First-principles data

Cu3Mg (Pm-3m) was studied in r2SCAN-L, where its V/N equals 13.1 A^3/atom. C14H12O8S4 (No. 2) (+0.5% [001] uniaxial strain) was studied in DD-r2SCANH, where its calculated E_gap equals 2.77 eV. Ag2ZnSiO4 (Pc) (+1% biaxial strain in the (010) plane) was studied in DFT-PBEsol, where its V/N equals 12.9 A^3/atom. When unstrained Ag2ZnSiO4 (Pc) is measured, the volume is 12.98 Å³/atom (diffraction). Ti2Sn (P63/mmc) was studied in DFT-HSE06 (remark: doubtful: it includes the strain energy of another functional's geometry), where its E_f equals -0.38 eV atom⁻¹.